CsSrCl3 (Cmcm) was studied in PBE+D3(BJ), where its average volume per atom equals 34.2 Å3/atom. Mg6SiGe2 (Immm, no. 71) was studied in PBEsol, where its average volume per atom equals 21.3 Å3/atom. Ga2Al2P3As (Pm) was studied in GFN1-xTB (tight binding), where its average volume per atom equals 22.0 Å3/atom. Na2HfWO6 (R-3, no. 148) was studied in PBE, where its average volume per atom equals 12.3 Å3/atom. Measurements on MgTi2O5 (Cmcm) find a volume of 11.37 Å³/atom (diffraction). karrooite (MgTi2O5) (Cmcm) was studied in PBE, where its average volume per atom equals 11.7 Å3/atom. As measured, Rb2GeF6 (P63mc) has a volume of 16.35 Å³/atom (diffraction). cubic Rb2GeF6 was studied in rSCAN, where its average volume per atom equals 16.8 Å3/atom. Experiment gives CoFe (Pm-3m) a volume of 11.66 Å³/atom (diffraction). CoFe (P2/c, no. 13) was studied in PET-OMat-S (machine-learned potential), where its average volume per atom equals 11.4 Å3/atom. Within revTPSS, ordered Si0.625Ge0.375 (P-43m, no. 215) is found to have an average volume per atom of 21.2 Å3/atom. PtNiSi2 (Pmc21) was studied in PBEsol, where its average volume per atom equals 13.3 Å3/atom. Within PET-OMAD-S (machine-learned potential), Li3NbS4 (P-43m, no. 215) is found to have an average volume per atom of 27.3 Å3/atom. zinc-blende Si0.5Ge0.5 was studied in GFN1-xTB (tight binding), where its average volume per atom equals 23.1 Å3/atom. ZrMoO5 (Pm, no. 6) was studied in PBEsol, where its average volume per atom equals 13.5 Å3/atom. In experiments on Na2MgSiO4 (Pc), the volume is 12.65 Å³/atom (diffraction). Na2MgSiO4 (Pc, no. 7) was studied in r2SCAN, where its average volume per atom equals 12.5 Å3/atom. Within PBEsol, ordered Cd0.6Zn0.4S (Cm, no. 8) is found to have an average volume per atom of 22.4 Å3/atom. Within PBE, Ti3InO6 (R3, no. 146) is found to have an average volume per atom of 11.3 Å3/atom. Experiment gives C (Fd-3m) a volume of 5.67 Å³/atom (293 K, diffraction). cubic diamond (C) was studied in PBE, where its average volume per atom equals 5.7 Å3/atom. Within MACE-MPA-0 (machine-learned potential), Na6SbBi (P-6m2) is found to have an average volume per atom of 30.4 Å3/atom. Fe5ZnO8 (F-43m, no. 216) was studied in MACE-MPA-0 (machine-learned potential) (remark: not the ground state), where its average volume per atom equals 11.5 Å3/atom. MgTe (P63mc, no. 186) was studied in PBE, where its average volume per atom equals 34.5 Å3/atom. As measured, BaSe (Fm-3m) has a volume of 35.94 Å³/atom (diffraction). rock-salt BaSe (Fm-3m) was studied in PBE, where its average volume per atom equals 36.9 Å3/atom. Within rigid-ion Morse (force field), Sr2ZrTiO6 (P4/mmm, no. 123) is found to have an average volume per atom of 13.2 Å3/atom. Measurements on Cu2O (Pn-3m) find a volume of 12.97 Å³/atom (diffraction). cuprite Cu2O was studied in LDA, where its average volume per atom equals 12.1 Å3/atom. ordered Al0.5In0.5N (Pmc21, no. 26) was studied in PBEsol, where its average volume per atom equals 12.8 Å3/atom. Hf2Zr4CN5 (C2/m, no. 12) was studied in r2SCAN, where its average volume per atom equals 12.0 Å3/atom.